Computed values

compound	space group	system	measured	theory	remark	result
celestine (strontium sulphate)	#62	-	refractive index = 1.63 (celestite, at 589 nm), size of the birefringence = 0.009 (celestine, at 589 nm, gamma minus alpha)	r²SCANh	of the electrons alone, at long wavelengths	refractive index (RI) 1.62; birefringence Δn 0.0108
orthorhombic bismuth tungsten oxide (Bi2WO6)	#29	-	-	HSE06+D3	-	calculated band gap Eg 3.30 eV
defect chalcopyrite mercury gallium sulfide	-	-	volume = 22.21 Å³/atom (diffraction)	LDA	-	volume 21.4 Å3/atom
crednerite CuMnO2	-	-	bulk modulus = 116 GPa (monoclinic distorted delafossite, powder, synchrotron XRD in diamond anvil cell)	LAK	-	incompressibility 118 GPa
antifluorite dipotassium monosulfide	-	-	formation enthalpy = -380.7 kJ/mol (298 K)	r²SCAN0	-	enthalpy of formation -1.29 eV/atom
C15 ZrCo2	Fd-3m	-	volume = 13.89 Å³/atom (diffraction)	GGA-PBE	-	volume 13.7 Å3/atom
K2Cd(CN)4	Fd-3m	-	volume = 24.06 Å³/atom (diffraction)	AM05	-	volume 24.9 Å3/atom
elemental silicon (Si)	-	using the r2SCAN-rVV10 relaxed structure	refractive index = 3.5 (mid-infrared)	r²SCAN	of the electrons alone, at long wavelengths	refractive index (RI) 3.42; birefringence Δn 0.000
monoclinic europium oxysulfate (Eu2O2(SO4))	#15	-	-	rev-vdW-DF2	-	spin contribution to the Eu magnetic moment 6.04 Bohr magnetons; spin contribution to the O magnetic moment 0.25 Bohr magnetons
rock-salt ytterbium(II) sulfide	-	-	volume = 22.87 Å³/atom (diffraction)	B3LYP	-	volume 24.2 Å3/atom
zinc-blende boron nitride	-	-	electronic permittivity = 4.5 (cubic, 300 K)	GGA-PBEsol	-	clamped-ion dielectric permittivity ε(∞) 4.63
monoclinic CaTe2O5	#14	-	-	r²SCANh	-	enthalpy of formation -1.74 eV/atom
orthorhombic Ba2GdInTe5	#36	-	-	r²SCAN+rVV10	-	spin contribution to the Gd magnetic moment 7.02 Bohr magnetons
hexagonal Co2Al5	#194	-	Debye temperature = 601 K (single crystal, calorimetric, relaxation calorimetry)	vdW-DF-cx	-	vL 7.53 km/s; transverse sound velocity vt 4.46 km/s; Debye temperature 616 K
K2Hg3Sn2S8	Aea2	-	a = 19.563, b = 9.853, c = 8.467 Å (293 K, diffraction, on the paper's own axes)	GGA-PBE	-	a-axis length 20.033 Å; b lattice parameter 10.072 Å; c 8.913 Å
monoclinic Ba2ZnSi2O7	#15	-	-	HSEsol	-	enthalpy of formation -2.94 eV/atom
zinc-blende GaAs	F-43m	-	refractive index = 3.65 (zincblende, 298 K)	HSEsol	of the electrons alone, at long wavelengths	refractive index (RI) 3.29; birefringence Δn 0.000
CuAu-type NbIr	-	-	Young's modulus = 268 GPa (L1_0)	HSE	-	aggregate shear modulus 113 GPa; Young's modulus of a randomly oriented polycrystal 300 GPa; effective isotropic Poisson ratio 0.327; single-crystal elastic constant C11 474 GPa; single-crystal elastic constant C12 175 GPa; single-crystal elastic constant C13 199 GPa
rock-salt EuTe	Fm-3m	-	C44 = 16.3 GPa (77.6 K)	vdW-DF2	-	single-crystal elastic constant C33 77.5 GPa; single-crystal elastic constant C44 15.4 GPa; single-crystal elastic constant C66 15.4 GPa
tetragonal diplatinum silicide	-	-	volume = 15.49 Å³/atom (diffraction)	HSE06+D3	-	volume 14.8 Å3/atom
beta-gallium sesquiselenide	#9	r2SCAN-optimized structure	band gap = 2.04 eV (β, 77 K, indirect, electroabsorption)	CAM-B3LYP	-	calculated band gap Eg 4.61 eV
burnt lime (CaO)	-	-	refractive index = 1.82	PBE+D3	of the electrons alone, at long wavelengths	refractive index (RI) 1.95; birefringence Δn 0.000
LiCrGe2O6	P21/c	-	ordered moment = 2.33 μB (monoclinic pyroxene, low-temperature, powder, for Cr, neutron diffraction)	PBE+D3	-	spin contribution to the Cr magnetic moment 2.30 Bohr magnetons
monoclinic Zn2MoO4(TeO3)	#4	-	volume = 14.14 Å³/atom (293 K, diffraction)	revTPSS	-	volume 14.4 Å3/atom